With an estimate of Ce³⁺'s light (PBEsol ΔSCF and a learned potential's force constants), we obtain for BaSBr (Immm) an estimated Stokes shift of Ce³⁺ of 0.38 eV and an estimated width of each of Ce³⁺'s two emission bands at 300 K of 240 meV. With an estimate of Ce³⁺'s light (PBEsol ΔSCF and a learned potential's force constants), we obtain for pyrochlore Hf2La2O7 an estimated Stokes shift of Ce³⁺ of 0.14 eV and an estimated width of each of Ce³⁺'s two emission bands at 300 K of 152 meV. Calculations on La2Si3O9 (P63/m) with an estimate of Ce³⁺'s light (r2SCAN+U ΔSCF and a learned potential's force constants) yield an estimated Stokes shift of Ce³⁺ of 0.60 eV and an estimated width of each of Ce³⁺'s two emission bands at 300 K of 334 meV. Calculations on GSO (Gd2SiO5) with an estimate of Ce³⁺'s light (r2SCAN+U ΔSCF and a learned potential's force constants) yield an estimated Stokes shift of Ce³⁺ of 0.37 eV and an estimated width of each of Ce³⁺'s two emission bands at 300 K of 252 meV. With an estimate of Ce³⁺'s light (r2SCAN+U ΔSCF and a learned potential's force constants), we obtain for SrSiTeO6 (P312) an estimated Stokes shift of Ce³⁺ of 0.22 eV and an estimated width of each of Ce³⁺'s two emission bands at 300 K of 209 meV. With an estimate of Ce³⁺'s light (r2SCAN+U ΔSCF and a learned potential's force constants), we obtain for KNa2GdI6 (C2) an estimated Stokes shift of Ce³⁺ of 0.08 eV and an estimated width of each of Ce³⁺'s two emission bands at 300 K of 110 meV. With an estimate of Ce³⁺'s light (PBEsol ΔSCF and a learned potential's force constants), we obtain for Y3O4Cl (Cmcm) an estimated Stokes shift of Ce³⁺ of 0.24 eV and an estimated width of each of Ce³⁺'s two emission bands at 300 K of 202 meV. Calculations on AlSrSiN3 (P21) with an estimate of Ce³⁺'s light (r2SCAN+U ΔSCF and a learned potential's force constants) yield an estimated Stokes shift of Ce³⁺ of 0.50 eV and an estimated width of each of Ce³⁺'s two emission bands at 300 K of 280 meV. Calculations on Ca3PI3 (I4132) with an estimate of Ce³⁺'s light (r2SCAN+U ΔSCF and a learned potential's force constants) yield an estimated Stokes shift of Ce³⁺ of 0.17 eV and an estimated width of each of Ce³⁺'s two emission bands at 300 K of 160 meV. With an estimate of Ce³⁺'s light (r2SCAN+U ΔSCF and a learned potential's force constants), we obtain for LaHBrF (R-3m) an estimated Stokes shift of Ce³⁺ of 0.59 eV and an estimated width of each of Ce³⁺'s two emission bands at 300 K of 357 meV. Calculations on the lutetium zirconium oxide Lu2ZrO5 (Cmcm) with an estimate of Ce³⁺'s light (r2SCAN+U ΔSCF and a learned potential's force constants) yield an estimated Stokes shift of Ce³⁺ of 0.36 eV and an estimated width of each of Ce³⁺'s two emission bands at 300 K of 260 meV. With an estimate of Ce³⁺'s light (r2SCAN+U ΔSCF and a learned potential's force constants), we obtain for Ba4MgC4N8F2 (P21/c) an estimated Stokes shift of Ce³⁺ of 0.31 eV and an estimated width of each of Ce³⁺'s two emission bands at 300 K of 224 meV. With an estimate of Ce³⁺'s light (r2SCAN+U ΔSCF and a learned potential's force constants), we obtain for cubic CaSiO3 perovskite an estimated Stokes shift of Ce³⁺ of 0.34 eV and an estimated width of each of Ce³⁺'s two emission bands at 300 K of 234 meV. With an estimate of Ce³⁺'s light (PBEsol ΔSCF and a learned potential's force constants), we obtain for Sr2OI2 (Ibam) an estimated Stokes shift of Ce³⁺ of 0.29 eV and an estimated width of each of Ce³⁺'s two emission bands at 300 K of 214 meV. Calculations on Sr2PO3N (Pnma) with an estimate of Ce³⁺'s light (r2SCAN+U ΔSCF and a learned potential's force constants) yield an estimated Stokes shift of Ce³⁺ of 0.40 eV and an estimated width of each of Ce³⁺'s two emission bands at 300 K of 252 meV.